Compound  Symmetry  Case  measured  Theory  Remark  Calculated band gap [eV]
Hf3ReS8 (hafnium rhenium sulfide)  P-6m2  -  -  optB88-vdW  -  0.00
ZrTaNb2N4  P3m1  -1.2% biaxial strain in the (0001) plane  -  LAK  -  0.00
ferroelectric orthorhombic HfO2  -  -  HfO2 (phase not stated): band gap 5.8 eV (approximate value)  r2SCANh  -  5.75
MgZn5S4Te2  P3m1  -  -  HSE06@PBE  -  1.00
InGaAlP3 (indium gallium aluminum phosphide)  P3m1  constrained to the InGaAlAs3 lattice  -  GGA-PBE  -  0.45
V4CN3  Pmmm  -  -  GGA-PBEsol  -  0.00
HfZrO4  Pmmn  -  -  HSE06@PBE  -  6.25
Ruddlesden-Popper Sr2HfO4  -  -  -  LDA  -  3.48
Ba2TiSnO6  P4/mmm  -1% uniaxial strain along [001]  -  r2SCAN+rVV10  -  3.00
AgHZnP2O7  P-1  on the lattice of NaHZnP2O7  -  PBE+D3  -  2.57
NiSnI6  R3  -  -  r2SCAN0  -  2.16
In2PAs  Cm  -  -  PBE+D4  doubtful: the gap is so narrow that the bands may be crossed or inverted  0.13
Fe4Co3Ni intermetallic  P4/mmm  +1.5% uniaxial strain parallel to [110]  -  PW91  -  0.00
Hg2MgZn3Se6 (mercury magnesium zinc selenide)  P1  ordering with P1 symmetry, 43% of pairs unlike  -  HSE06@PBE  -  1.49
FeNi3AgAl3  P4mm  -  -  WC  -  0.00
TiW2 intermetallic  Cmmm  -1.5% isotropic strain within the (001) plane  -  GGA-PBE  -  0.00
WMo2N3 (tungsten molybdenum nitride)  P-3m1  +3% isotropic strain within the (0001) plane  -  GGA-PBEsol  -  0.00
HFeO2  Cmcm  -  -  LDA  -  0.00
VMoSSeTe2  P3m1  -  -  WC  -  0.00
Pt3TeO6  R3  constrained to the Ni3TeO6 lattice  -  GGA-PBE  -  0.00
BiTiO3 (bismuth titanium oxide)  R3m  under 2.5 GPa pressure  -  GGA-PBE  -  0.00
NaSbTe2  P3m1  -  NaSbTe2 (alloy, Fm-3m): band gap 0.47 eV  GGA-PBE  -  0.45
monoclinic WO3  P21/c  -  band gap 2.75 eV  r²SCAN  -  1.93
WMoTe4  Pmmn  +0.75% uniaxial strain along [001]  -  HSE06@PBE  -  1.14
NaLiNb2O6 (sodium lithium niobium oxide)  R3  under +1.5% shear between [0001] and [11-20]  -  GGA-PBEsol  -  3.06
defect chalcopyrite HgGa2S4  I-4  -  band gap 2.84 eV (single crystal, photoelectric measurements)  GGA-PBEsol  -  1.62
InGaAl2O6 (indium gallium aluminum oxide)  Cm  +1% isotropic strain within the (001) plane  -  HSE06@PBE  -  4.41
Al5PAs4  R3m  -  -  GGA-PBEsol  -  1.27
TaWRu3Co3 intermetallic  P4mm  +1.5% (001) biaxial strain, out-of-plane dimension fixed  -  GGA-PBEsol  -  0.00
Cd2Sc2AlGaO8  Pm  -  -  r²SCAN  -  2.50
Ge5SiN8  F-43m  -  -  HSE06@PBE  -  3.17
MgCd2Zn2O5 (magnesium cadmium zinc oxide)  R3m  -  -  optB88-vdW  doubtful: the gap is so narrow that the bands may be crossed or inverted  0.12